Computed values

AuBiCuSn in Pmm2 by DFT (PBEsol) => electronic density of states near the Fermi level (within about 0.2 eV) 0.412 states/eV per atom
Ba3O2S in I4/mmm by SevenNet-0 (machine-learned potential) => lowest optical phonon frequency at Γ (imaginary shown as negative) -111.0 cm-1
Mn2Co3Pt3 in Pmm2, on the lattice of Mn2Co3Ni3 by DFT (r2SCAN) (remark: doubtful: it relaxed to a cell whose proportions differ from the given one's by over 8%) => total magnetic moment per atom 1.60 Bohr magnetons per atom
willemite-II silicon nitride, (110) biaxial strain, ε = -3% by GFN1-xTB (tight binding) => CBM effective mass 0.72 mₑ [lab value: Si3N4 (amorphous): electron mass 0.5 m_e (film, approximate value)]
Li3O12TaTe4 in P1 by DFT (PBE) => ρ_calc 5.119 g/cc, mean NN distance 1.913 angstrom, cell parameter a 5.675 angstrom, b-axis length 6.574 angstrom, lattice parameter c 7.999 angstrom, average distance from the Ta site to its 5 nearest neighbors 2.004 angstrom
IrCu5 in C2/m, on the lattice of NiCu5 by DFT (PBE) => computed electronic band gap 0.00 eV
aluminum antimonide (AlSb) in Cmcm, uniaxial [010] strain of -1.5% by r2SCAN+D3(BJ)+SOC => electronic density of states near the Fermi level (within about 0.2 eV) 0.370 states/eV per atom, strain energy 0.408 meV atom⁻¹, axial stress under uniaxial loading (tensile positive) -0.350 GPa
lead metagermanate (PbGeO3) in Pm-3m by MACE-MPA-0 (machine-learned potential) => mean atomic volume 12.0 Å^3/atom [lab value: PbGeO3 (R-3): volume 17.08 Å³/atom (293 K, diffraction)]